According to r2SCAN+D3(BJ), SeOCl2 in P21/m (at 1.5 GPa) has an average volume per atom of 22.1 Å³/atom.

According to MACE-MPA-0 (machine-learned potential), MoSi₄C₅ in R3m (+1% biaxial strain in the (0001) plane) has an average volume per atom of 11.1 Å³/atom.

According to PET-MAD-S 1.6 (machine-learned potential), ordered SnS₀.₂₅Se₀.₇₅ in C2/m (-0.8% uniaxial strain along [001]) has an average volume per atom of 26.7 Å³/atom.

According to r2SCAN, gallium oxide in C2/m has an average volume per atom of 11.1 Å³/atom.

At the r2SCAN+D4 level, C₄H₆N₄O₄ in R3̄ (at 6 GPa) shows an average volume per atom of 7.6 Å³/atom. Experiment gives C4H6N4O4 (R-3) at ambient pressure a volume of 9.41 Å³/atom (293 K, diffraction).

According to PBEsol, TiTa₄Fe₅ in P4/mmm has an average volume per atom of 13.6 Å³/atom.

According to PET-OMat-S (machine-learned potential), Ga₃PAs₂ in C2/m (C2/m order with 50% unlike pairs) has an average volume per atom of 18.8 Å³/atom.

At the PBEsol level, lanthanum ferrite in R3̄c (spins parallel) shows an average volume per atom of 11.2 Å³/atom. When LaFeO3 (Pnma) is measured, the volume is 12.14 Å³/atom (275 K, diffraction).

According to HSE06, Zn₄SeSTe₂ in Aem2 has an average volume per atom of 25.0 Å³/atom.

At the r2SCAN level, NbRh₅ in Cmmm (-1.6% biaxial strain in the (010) plane) shows an average volume per atom of 14.1 Å³/atom.

According to MACE-MPA-0 (machine-learned potential), Fe3Pt2Ni in C2/m (at 6 GPa) has an average volume per atom of 13.0 Å³/atom.

At the HSE06+D3 level, C₆H₆AlIO₂ in P1̄ (at 2 GPa) shows an average volume per atom of 11.0 Å³/atom.

At the vdW-DF2 level, ZrTiGe in P6̄2m (at 5 GPa) shows an average volume per atom of 19.1 Å³/atom.

At the r2SCAN level, Hf₂ZrNbO₈ in C2/m shows an average volume per atom of 12.4 Å³/atom.

According to PBEsol, cubic K2SnCl6 in Fm-3m has an average volume per atom of 27.1 Å³/atom. Experimentally, it has a volume of 27.64 Å³/atom (diffraction).

According to r2SCAN, CrPb in P21 has an average volume per atom of 22.5 Å³/atom.

At the PBEsol level, Ga2Al3P5 in Cm (+0.75% uniaxial strain along [100]) shows an average volume per atom of 20.4 Å³/atom.

At the PBEsol+U level, MgCeNi₂P₂ in P3̄m1 shows an average volume per atom of 15.1 Å³/atom.

At the PBEsol level, Ti₄Co₂AgIn₄ in P2/m (-1.2% biaxial strain in the (001) plane) shows an average volume per atom of 16.9 Å³/atom.

At the PET-MAD-S 1.6 (machine-learned potential) level, Nb₄Co₃Ni₃Cu₂ in Pm (-0.8% biaxial strain in the (001) plane) shows an average volume per atom of 12.7 Å³/atom.

At the r2SCAN level, Ti₄NbW₃Cu₄ in P1̄ (at 2.5 GPa) shows an average volume per atom of 14.6 Å³/atom.

According to r2SCAN, Nb₇W in I4/mmm has an average volume per atom of 17.7 Å³/atom.

According to r2SCAN, Pb₂HgSnTeSe₃ in Pm (at 3 GPa) has an average volume per atom of 27.4 Å³/atom.

At the OFR2 level, MnP-type iridium monosilicide in Pnma (+4.5% uniaxial strain along [010]) shows an average volume per atom of 14.3 Å³/atom. Measurements on unstrained IrSi (Pnma) find a volume of 13.99 Å³/atom (diffraction).

At the PET-MAD-S 1.6 (machine-learned potential) level, ZrRh in Cmmm shows an average volume per atom of 17.8 Å³/atom. Measurements on ZrRh (Pm-3m) find a volume of 17.24 Å³/atom (diffraction).

At the MEAM (force field) level, VPd₅ in Cmmm (-1.6% biaxial strain in the (100) plane) shows an average volume per atom of 14.4 Å³/atom.

At the r2SCAN+rVV10 level, C₁₂H₈AgN₅O₃ in C2 (at 3 GPa) shows an average volume per atom of 9.3 Å³/atom. Experimentally, C12H8AgN5O3 (C2) at ambient pressure has a volume of 11.46 Å³/atom (293 K, diffraction).

According to PET-OMat-S+D3(BJ) (machine-learned potential), In₃Al₂P₃As₂ in R3m (-2.4% biaxial strain in the (0001) plane) has an average volume per atom of 23.6 Å³/atom.

At the bond-order (force field) level, ordered CdSe₀.₅Te₀.₅ in P3m1 (+2% biaxial strain in the (11-20) plane) shows an average volume per atom of 31.3 Å³/atom.

According to PBEsol, Bi₃SbO₂S₄ in Cm (at 1.5 GPa) has an average volume per atom of 21.1 Å³/atom.

At the PBEsol level, PdNi6 in C2/m shows an average volume per atom of 11.1 Å³/atom.

At the SOGGA level, TaIr₅ in C2/m shows an average volume per atom of 14.4 Å³/atom.